Simulation summary

With PET-OMat-S (machine-learned potential), we obtain for LiSnBi in F-43m a single-crystal elastic constant C11 of 22.77 GPa, a single-crystal elastic constant C12 of 35.26 GPa and a single-crystal elastic constant C44 of -15.72 GPa.
Calculations on Sr2ZrTiO6 in I4/m, #87 with DFT-LDA (remark: doubtful: it includes the strain energy of another functional's geometry) yield an E_form of -3.60 eV atom⁻¹.
Calculations on Ge2Sb2Te5 in Cm (+3.6% biaxial strain in the (100) plane) with PET-OMAD-S (machine-learned potential) yield a V/N of 31.6 A^3/atom.
When unstrained Cd2ZnSe3 (alloy, P63mc) is measured, the band gap is 1.99 eV (295 K, photoluminescence). With PBE0@PBE, we obtain for Cd2ZnSe3 in I-4m2, #119 (biaxially strained by -2% in the (001) plane) a calculated E_gap of 2.15 eV.
With PET-OMat-S (machine-learned potential), we obtain for MnCoNi2B2 in Fmm2, #42 an E_form of -0.28 eV atom⁻¹.
Calculations on PdCoOS in R3m, #160 (ε_[0001] = -2.4%, uniaxial) with AM05 yield a calculated E_gap of 0.00 eV.
Calculations on BiSb3Se4Te2 in Pm, #6 (biaxially strained by +3% in the (001) plane) with TPSS yield a calculated direct band gap of 0.253 eV.
Calculations on InBiTe in P3m1, #156 with GGA-PBEsol yield a V/N of 30.7 A^3/atom.
Experiment gives unstrained TbAs (Fm-3m) an ordered moment of 7.7 μB (powder, for Tb, neutron diffraction). Calculations on TbAs in Fm-3m (-2.25% biaxial strain in the (001) plane) with GGA-PBE yield a D(EF) of 0.457 states/eV per atom, a ⟨vF⟩ of 1.668 10⁵ m/s, a spin polarization ratio near the Fermi energy of -71.72 % and a largest local magnetic moment (spin contribution) of 5.896 μ_B.
Calculations on Ga3AlN4 in P3m1, #156 with PET-OMAD-S (machine-learned potential) yield a V/N of 11.2 A^3/atom.
Calculations on SrZrN2 in R-3m, #166 (biaxially strained by -2.4% in the (0001) plane) with DFT-LDA (remark: without LO-TO splitting) yield a maximum zone-center phonon frequency (no LO-TO splitting) of 629 cm⁻¹.
With PET-OMat-S (machine-learned potential), we obtain for Nb2Si2Ge3C in Fmm2, #42 an E_form of 0.26 eV atom⁻¹.